Calculated properties

At the r2SCANh level, ordered Ge$_{0.25}$Sn$_{0.75}$O$_{2}$ (space group Pmmm) (at the lattice parameters of HfSn$_{3}$O$_{8}$) shows a computed smallest direct gap of 1.690 eV.
At the r²SCAN level, ceria (CeO$_{2}$) (-3% biaxial strain parallel to (110)) shows a computed smallest direct gap of 2.348 eV. In the lab, unstrained CeO2 (cubic fluorite, Fm-3m) shows a smallest direct gap of 3.27 eV (powder, UV-vis absorption).
At the vdW-DF2 level, GeClBr (space group C2/m) shows a computed smallest direct gap of 2.389 eV.
According to evGW@r2SCAN, GaS (gallium sulfide) (space group R$\bar{3}$m) (-1.5% strain along [0001], no Poisson relaxation) has a computed smallest direct gap of 3.180 eV. Measurements on GaS (3-layer polytype, R-3m) find a band gap of 2.55 eV (film, room-temperature photoluminescence).
According to r²SCAN, LiAlSe2 (lithium aluminum diselenide) (space group I-42d) (on the lattice of LiAlS2) has a computed smallest direct gap of 3.068 eV. In experiments on unstrained LiAlSe2 (Pna21), the band gap is 3.6 eV (powder, optical band gap).
According to HSE, ordered Mg$_{0.25}$Zn$_{0.25}$Hg$_{0.5}$S (space group Cm) has a computed smallest direct gap of 1.569 eV and a hole mass (harmonic mean over directions) of 0.357 m_e.
At the DFT-LDA level, YScAlN3 (space group P3m1) (+1.6% uniaxial strain along [1-100]) shows a computed smallest direct gap of 1.393 eV.
According to DD-r2SCANH, Ag$_{2}$InBSe$_{4}$ (space group I$\bar{4}$) has a computed smallest direct gap of 1.768 eV.
At the HSE level, BaPdO$_{3}$ (barium palladium oxide) (space group C2/m) shows a computed smallest direct gap of 3.435 eV.
At the r2SCAN+D3(BJ) level, InTe (indium telluride) (space group P$\bar{3}$m1) shows a computed smallest direct gap of 0.535 eV. In the lab, InTe (tetragonal TlSe-type, I4/mcm) shows a band gap of 0.4 eV (77 K, scanning tunnelling spectroscopy).
At the r²SCAN level, CsZnTlF$_{4}$ (cesium zinc thallium fluoride) (space group I4mm) (+3% uniaxial deformation along [001]) shows a computed smallest direct gap of 4.885 eV.
At the rVV10 level, Hf$_{2}$ZrS$_{3}$Se$_{3}$ (space group P3m1) (0.5 GPa) shows a computed smallest direct gap of 0.886 eV.
At the r2SCAN+D3(BJ)-ATM level, CdSnZn$_{2}$Te$_{4}$ (cadmium tin zinc telluride) (space group I$\bar{4}$) shows a computed smallest direct gap of 1.510 eV.
According to LDA (VWN), LuKO$_{2}$ (lutetium potassium oxide) (space group R$\bar{3}$m) has a computed smallest direct gap of 0.656 eV.
According to DD-PBE0, LiN$_{3}$ (lithium nitride) (space group R$\bar{3}$m) has a computed smallest direct gap of 7.380 eV.
At the HSE level, CsTlIn$_{2}$I$_{4}$ (cesium thallium indium iodide) (space group P2/m) (+0.5% uniaxial deformation along [010]) shows a computed smallest direct gap of 2.759 eV.
At the GGA-PBEsol level, Ga2BP3 (space group Cmc21) (+0.75% uniaxial strain along [010]) shows a computed smallest direct gap of 1.320 eV.
According to HSE, ordered Ga$_{0.25}$Al$_{0.75}$As$_{0.5}$P$_{0.5}$ (space group P3m1) has a computed smallest direct gap of 2.244 eV.
According to r²SCAN, α-cristobalite SiO$_{2}$ (+0.5% biaxial strain parallel to (001)) has a computed smallest direct gap of 6.303 eV. In the lab, unstrained SiO2 (P42/mnm) shows an optical gap of 8.75 eV (single crystal, 290 K, optical absorption threshold).
According to PBEsol+D3(BJ), AlB$_{4}$N$_{5}$ (space group I$\bar{4}$) has a computed smallest direct gap of 4.516 eV.
At the GGA-PBEsol level, BaAgAuF6 (space group C2) (+2.25% shear strain between [001] and [010]) shows a computed smallest direct gap of 0.614 eV.
At the rVV10 level, SiH3I (space group Pmn21) (at 3 GPa) shows a computed smallest direct gap of 2.315 eV.
According to r²SCAN, Ag3AlGa2O6 (space group C2/m) (-1% uniaxial strain along [001]) has a computed smallest direct gap of 1.546 eV.
According to HSE, RbBa$_{2}$O$_{6}$At (space group R$\bar{3}$) has a computed smallest direct gap of 3.590 eV.
According to DD-RSH-CAM, PbS (space group P21/m) (at 1.5 GPa) has a computed smallest direct gap of 1.287 eV. In the lab, PbS (rocksalt, Fm-3m) at ambient pressure shows a smallest direct gap of 0.41 eV (300 K).
According to HSE, SrCa2As2 (space group P-3m1) has a computed smallest direct gap of 2.384 eV.
At the mBJ level, InGaAlN3 (space group P3m1) (-1% uniaxial strain along [0001]) shows a computed smallest direct gap of 1.853 eV.
According to r2SCAN+D3(BJ), Bi$_{2}$S$_{2}$Se (space group R$\bar{3}$m) (+1.6% uniaxial deformation along [1$\bar{1}$00]) has a computed smallest direct gap of 1.040 eV.
At the r²SCAN level, BaP (barium phosphide) (space group P$\bar{6}$2m) shows a computed smallest direct gap of 0.880 eV.
According to r²SCAN, MgCu$_{2}$HfTe$_{4}$ (magnesium copper hafnium telluride) (space group I$\bar{4}$2m) (-2% biaxial strain parallel to (001)) has a computed smallest direct gap of 0.976 eV.
At the N12 level, ScAgSSe (space group R$\bar{3}$m) shows a computed smallest direct gap of 1.518 eV.
At the GGA-PBEsol level, K$_{3}$Au$_{2}$I (potassium gold iodide) (space group P4/mmm) (remark: doubtful: the gap is so narrow that the bands may be crossed or inverted) shows a computed smallest direct gap of 1.319 eV.